[PET-OMat-S (machine-learned potential)] monoclinic Sn₂Ni₃Sb₂ [C2/m, #12]: modulus of rigidity (Hill average) = 39.70 GPa, E_VRH = 105.0 GPa
[rev-vdW-DF2] monoclinic ordered Hf₀.₅Zr₀.₅S₂ [C2/m, #12], two-dimensional (2D) nanosheet, 1L: computed Eg = 1.12 eV
[PBE] Al3InGa2As6 [P1]: mass per unit volume = 4.439 g/cm³, nearest-neighbor distance averaged over all atoms = 2.490 Å, unit-cell parameter a = 7.882 Å, unit-cell parameter b = 8.197 Å, unit cell dimension c = 10.61 Å, In–neighbour distance averaged over the 4 closest atoms = 2.637 Å
[LDA] FeB-type MnB [Pnma, #62]: magnetic moment = 0.93 μB per atom [experiment: saturation moment per atom = 0.96 μB]
[r²SCAN] InGa2P2Sb [I-4m2], (100) surface, 8.2 Å film: EA = 3.98 eV
[PBEsol] Al3InSb4 [P-43m] (remark: doubtful): static dielectric constant κ = 14.9
[PBE] wurtzite GaP, (11-20) slab, film thickness 7.7 Å (remark: doubtful: it includes the strain energy of another functional's geometry): γ_surf = 0.68 J m-2 [experiment: GaP (zinc-blende, F-43m): surface energy = 1.9 J/m² ((110) face)]
[PBE+D3] trigonal GaIn₃Te₂Se₂ [P3m1, #156], I_Te (next to 3 Ga), 1 of 8 replaced (remark: doubtful): M_tot per cell = 0.356 Bohr magnetons, maximum local spin moment = 0.022 Bohr magnetons
[PBEsol] tetragonal Au₂SrAs₂ [P4/nmm, #129], (100) slab, film thickness 9.0 Å: workfunction = 4.28 eV
[LDA] trigonal HgCd₅Se₂Te₄ [P3m1, #156]: computed energy separation between the highest filled and lowest empty states = 0.000 eV
[r²SCAN] monoclinic FeKCl₄ [P2₁/c, #14], neutral Oᵢ, periodic cell with 24 atoms: maximum host-atom displacement = 0.757 Å
[HSE06@PBE] α-GeSe [Pnma, #62], two-dimensional (2D) nanosheet, 4-layer: ionization potential (IP) = 4.81 eV [experiment: GeSe (orthorhombic (GeS-type, Pnma)): ionisation energy = 5.47 eV (photoemission)]
[PBEsol] monoclinic Cd₃S₂Se [Cm, #8], neutral V_Se (site 2 of 2), 36-atom supercell, elemental reference states: defect formation energy = 2.50 eV
[r²SCAN] rock-salt ZrN [Fm-3m]: average DOS within approximately ±0.4 eV of the Fermi level = 0.324 states/eV per atom
[LDA] trigonal ZrSeTe [P3m1, #156], two-dimensional (2D) nanosheet, 3-layer: average DOS within approximately ±0.2 eV of the Fermi level = 0.253 states/eV per atom
[r2SCAN+rVV10] cubic KP₂ [Fd-3m, #227] (remark: doubtful): average DOS within approximately ±0.4 eV of the Fermi level = 0.575 states/eV per atom
[PBE] cubic SnLiSc [F-43m, #216], neutral V_Sn, 24-atom supercell, elemental reference states: defect formation energy = 3.37 eV
[LDA] YCoO3 [R-3c]: mass per unit volume = 6.719 g/cm³, nearest-neighbor distance averaged over all atoms = 1.942 Å, unit-cell parameter a = 5.287 Å, unit cell dimension c = 12.00 Å, Y–neighbour distance averaged over the 9 closest atoms = 2.433 Å
[LDA] rhombohedral Y₂O₃ [R-3c, #167], (0001) slab, film thickness 10.0 Å (remark: doubtful: it includes the strain energy of another functional's geometry): γ_surf = 1.74 J m-2 [experiment: Y2O3 (cubic, Ia-3): mean surface energy = 1.66 J/m² (surface enthalpy)]
[r²SCAN] GaAlN2 [R3m], (11-20) surface, 9.4 Å film: computed Eg = 2.48 eV
[MACE-MPA-0 (machine-learned potential)] ZrTiSi4 [F222], (110) surface, 8.6 Å film: γ_surf = 1.98 J m-2
[r2SCAN+rVV10] rhombohedral InSbSTe₂ [R3m, #160], two-dimensional (2D) nanosheet, 1L (remark: doubtful): EA = 5.28 eV
[r2SCAN+D3(BJ)-ATM] orthorhombic ScLaO₃, (001) slab, film thickness 8.5 Å: computed Eg = 4.06 eV [experiment: bulk ScLaO3 (Pnma): band gap = 6.0 eV (onset of optical conductivity)]
[PBEsol] wurtzite AlN [P6₃mc, #186], neutral V_Al, periodic cell with 36 atoms: M_tot per cell = 3.001 Bohr magnetons, maximum local spin moment = 0.414 Bohr magnetons